Calculated properties

Ba5Tl2I2 (No. 64)
functional: r²SCAN+rVV10
formation enthalpy: -1.01 eV/atom

Hf2TaAlC2 (No. 194)
functional: r²SCAN
incompressibility: 181 GPa

Ba24CrSi7O40 (112) surface (No. 119)
functional: r²SCAN
surface formation energy: 0.79 J/m^2

CoIr2Te6 (C2/m), (40-1) surface
functional: r²SCAN
surface formation energy: 0.54 J/m^2

Ag2ZnSnTe3S (Cm)
functional: r²SCAN+rVV10
incompressibility: 50 GPa

Cu3AsO4 (No. 121)
functional: r²SCAN
theoretical band gap: 0.00 eV

La2PtSi (No. 38)
functional: r²SCAN
D_calc: 8.02 g/cm³
ΔE vs. competing phases: 25 meV per atom
energy of cohesion: 5.57 eV/atom
density of states at the Fermi level: 0.45 per eV per atom

A15 Zr3Au (No. 223)
functional: r²SCAN
incompressibility: 124 GPa

ordered ScSe0.2S0.8 (No. 166)
functional: r²SCAN
elastic shear modulus: 56 GPa
Young modulus: 142 GPa

Tl2HfS3 (No. 11), sulfur vacancy (VS)
functional: the study of a defect (r²SCAN+rVV10, against HSE06's band edges)
defect formation energy (DFE) with E_F at the center of the band gap, under defect-favoring growth conditions: 0.83 eV

Ba2Mg5Pb3 (No. 115)
functional: r²SCAN
net magnetic moment μ: 0.00 μB per atom

Hf3C2 (010) surface (No. 70)
functional: r²SCAN
workfunction: 3.58 eV

TaAlB (010) surface (No. 63)
functional: the study of adsorption in HSE06+D4 (starting from r²SCAN's structures)
energy of adsorption of oxygen from D4-corrected HSE06: -1.55 eV

pyrochlore Nd2Tc2O7 (110) surface
functional: r²SCAN
surface formation energy: 1.41 J/m^2

Li3Ba2MgSb4 (No. 115)
functional: r²SCAN+rVV10
elongation of the Wulff shape: 1.1
flatness of the crystal's equilibrium form: 1
percentage of total facet area from the dominant form in the equilibrium morphology: 26 %
mean specific surface energy of the Wulff polyhedron: 0.72 J/m^2
E_f of a 5 nm nanoparticle: -0.831 eV/atom
particle sphericity from the Wulff construction: 0.96

MnNi4Al3 (Im-3m), elements: metals
functional: r²SCAN
minimum anti-site pair energy: 0.02 eV

Ca2CuO3 (Immm)
functional: r²SCAN+rVV10
elongation of the Wulff shape: 1.01
flatness of the crystal's equilibrium form: 1.059
percentage of total facet area from the dominant form in the equilibrium morphology: 32 %
mean specific surface energy of the Wulff polyhedron: 1.23 J/m^2
E_f of a 5 nm nanoparticle: -2.347 eV/atom
particle sphericity from the Wulff construction: 0.89

cadmium metagermanate (No. 15)
functional: r²SCAN
formation enthalpy: -1.64 eV/atom

Ta6O (No. 12)
functional: r²SCAN
D_calc: 16.06 g/cm³
ΔE vs. competing phases: 9 meV per atom
energy of cohesion: 7.85 eV/atom
density of states at the Fermi level: 0.52 per eV per atom

Cu6FeTiSe8 (No. 111)
functional: r²SCAN
remark: the magnetic order is undecided
max. atomic moment: 2.99 Bohr magnetons
magnetisation μ_0M: 0.07 T
absolute DOS spin polarization at E_F: 62 %
ferromagnetic stabilization energy relative to the lowest competing magnetic order: 7 meV per magnetic atom

SrZr4Se8 (No. 166)
functional: r²SCAN+rVV10
elongation of the Wulff shape: 1
flatness of the crystal's equilibrium form: 1.34
percentage of total facet area from the dominant form in the equilibrium morphology: 38 %
mean specific surface energy of the Wulff polyhedron: 0.54 J/m^2
E_f of a 5 nm nanoparticle: -1.576 eV/atom
particle sphericity from the Wulff construction: 0.91

LiHf3Rh4 (No. 123)
functional: r²SCAN
D_calc: 12.25 g/cm³
ΔE vs. competing phases: 38 meV per atom
energy of cohesion: 6.14 eV/atom
density of states at the Fermi level: 0.42 per eV per atom

calcium hexafluorosilicate (No. 148)
functional: a hybrid's calculation of manganese's light (HSE06 ΔSCF on r²SCAN+U's structure, scaled to measurement)
luminescence energy of divalent manganese: 2.449 eV

V6IrGa (No. 200)
functional: r²SCAN
net magnetic moment μ: 0.00 μB per atom